First-principles data

Task: estimate the HSE result for orthorhombic B1 H5 Mg1 [I2_12_12_1, no. 24].
Answer: calculated electronic band gap 5.14 eV

Q: What does r²SCAN give for tetragonal Cu1 Li2 O4 Si1 [I-42m, no. 121]?
A: The V/N is 10.0 Å^3/atom.

Q: What does GGA-PBE give for orthorhombic Gd3 Ni2 [Pnma, no. 62]?
A: The maximum on-site magnetic moment is 6.97 μ_B, the μ_0M is 0.00 T, the magnitude of the spin polarisation of the Fermi-level density of states is 0.0 % and the E(lowest non-FM order) − E(FM) is -5 meV per magnetic atom.
Measurements on Gd3 Ni2 (C2/m) find a net moment of 4.2 μB/atom (at 5 K, by magnetisation, on a polycrystal).

Task: estimate the r²SCAN result for LiCuP2O6 [C2/c].
Answer: V/N 11.0 Å^3/atom

Task: estimate the r²SCAN result for orthorhombic B4 Ti1 Zr1 [Immm, no. 71].
Answer: total magnetic moment per atom 0.00 μB per atom

Task: estimate the r2SCAN+rVV10 result for rhombohedral Al1 Cl6 Lu1 [R3, no. 146].
Answer: formation energy from the elements -2.22 eV per atom

Task: estimate the r²SCAN result for Zr2Al [Cmmm].
Answer: total magnetic moment per atom 0.00 μB per atom

Q: What does r²SCAN give for tetragonal As2 Ni4 Y1 [P4_2/mnm, no. 136]?
A: The total magnetic moment per atom is 0.00 μB per atom.

Q: What does HSE give for monoclinic Ca3 Li4 N6 Si2 [C2/m, no. 12]?
A: The calculated direct gap E_g^dir is 3.60 eV.

Task: estimate the GGA-PBE result for wurtzite CdS [P63mc].
Answer: formation energy from the elements -0.66 eV per atom
In the lab, it shows a formation enthalpy of -161.9 kJ/mol (single crystal, 298 K).

Q: What does vdW-DF3-opt2 give for orthorhombic Al1 Cu2 Li1 P2 [Ibam, no. 72]?
A: The V/N is 17.7 Å^3/atom.

Q: What does HSE give for monoclinic Cu2 Si1 Te3 [Cc, no. 9]?
A: The calculated direct gap E_g^dir is 0.95 eV.